DFT results

According to PET-OMat-S (machine-learned potential), Ga3Al2P3Sb2 (Imm2) ((001) plane strained biaxially by -2%) has an energy relative to the unstrained cell of 6.088 meV/atom and a mean in-plane stress, positive in tension of -2.102 GPa.

According to r2SCAN+D3(BJ)-ATM, YCuOTe (P4/nmm) has an energy of formation of -2.1 eV/atom.

Experimentally, Cu2HgSnSe4 (I-42m) has a volume of 24.25 Å³/atom (diffraction). According to DFT-PBEsol, stannite-type Cu2HgSnSe4 has a volume of 24 Å³/atom.

According to DFT-HSE06, Na2ThAs2 (P-3m1) ((11-20) plane strained biaxially by +2.4%) has a volume of 27 Å³/atom.

At the DFT-r2SCAN level, AlHfTaO6 (P42nm) shows a static permittivity of 25.

At the DFT-HSE06 level, InGa3PSb3 (Pmm2) shows a highest zone-centre vibration of the computed cell of 330.4 cm⁻¹.

At the DFT-HSE06 level, antiperovskite Mn3HgN (remark: not the ground state; without LO-TO splitting) shows a top optical phonon of 497 cm-1.

According to PET-OMAD-S (machine-learned potential), AlHF2 (C2/c) has a volume of 11 Å³/atom.

According to DFT-PBEsol, Ba2NCl (R-3m) has a density of 5.035 g/cm³, a mean distance to the nearest neighbour of 2.888 Å, a lattice constant a of 4.046 Å, a lattice constant c of 22.62 Å and a mean distance from the N site to its 6 nearest neighbours of 2.757 Å.

At the DFT-PBEsol level, KCl2 (C2/m) shows a volume of 31 Å³/atom.

At the PBEsol+DMFT level, Nb2TaMo3 (Cmm2) shows a largest lasting moment of a d shell in the paramagnet of 0.099 μB, a largest instantaneous moment of a d shell of 1.757 μB and a mass enhancement of the quasiparticles of 1.083.

According to TASK, Ag3AlGa2O6 (C2/m) has a mean electron mass of 0.44 m_e.

At the r2SCAN+SOC level, SrPtAuZn (R3m) shows a density of states within about 0.2 eV of the Fermi level of 0.307 states/eV per atom and a mean Fermi velocity of 6.738 10⁵ m/s.

According to LAK, SrCa2AgN (P4/mmm) has a volume of 26 Å³/atom.

According to DFT-r2SCAN, Ba3SrCl4Br4 (I4mm) (remark: doubtful) has a hole mass (harmonic mean over directions) of 1.138 m_e.

At the rVV10 level, MoVSe4 (P-6m2) shows a lowest optical phonon at the zone centre (negative if imaginary) of 23.01 cm⁻¹.

According to PET-OMat-S (machine-learned potential), Y6In2GaP3 (C2/m) ((010) plane strained biaxially by +0.5%) (remark: without LO-TO splitting) has a top optical phonon of 303 cm-1.

According to DFT-HSE06, CaCo2SiSn (I4mm) has a density of states within about 0.2 eV of the Fermi level of 0.231 states/eV per atom.

At the MS-PBEl level, BeHg2ZnS4 (P3m1) shows a mean electron mass of 0.13 m_e.

According to DFT-r2SCAN, CaMgGe (F-43m) has a volume of 26 Å³/atom.

At the PBEsol+SOC level, ScRu2Ga (Fm-3m) shows a density of states within about 0.2 eV of the Fermi level of 1.176 states/eV per atom and a mean Fermi velocity of 3.260 10⁵ m/s.

At the DFT-PBEsol level, ZnAu2GeS2Se2 (C2) shows an elastic Debye temperature of 159.4 K.

According to PET-MAD-S 1.6 (machine-learned potential), Na2BeGeSe2S2 (C2) has a transverse speed of sound in a polycrystal of 2.268 km/s and an elastic Debye temperature of 267.8 K.

According to DFT-HSE06, ordered Sn0.5Ge0.5 (P63mc) (remark: doubtful: it includes the strain energy of another functional's geometry) has an energy of mixing from Ge and Sn in the P63/mmc structure of 32.19 meV/atom.